Calculated properties

DFT-r2SCAN gives wolframite-type NbScO4 (P2/c) a theoretical Eg of 4.00 eV. When NbScO4 (P2/c) is measured, the band gap is 4.8 eV (monoclinic wolframite-type, powder, UV-vis diffuse reflectance).
r2SCAN+U gives monoclinic TiCr2Cu5O8 (C2/m) a theoretical Eg of 0.80 eV.
DFT-HSE06 gives monoclinic Zn3CaO4 (Cm) a theoretical Eg of 3.03 eV.
r2SCAN+rVV10 gives triclinic BiSeO2 (P1) a theoretical Eg of 1.46 eV.
DFT-HSE06 predicts that monoclinic TiCuNd2O6 (P21/c) (remark: 4f levels left out) has a theoretical Eg of 3.29 eV.
r2SCANh gives rhombohedral Ga6Sr2O9S2 (R32) a theoretical Eg of 4.18 eV.
r2SCAN+rVV10 gives monoclinic AuZn2SbO6 (C2/m) a theoretical Eg of 1.89 eV.
DFT-r2SCAN gives monoclinic TiMnCaN3 (C2/m) a theoretical Eg of 1.08 eV.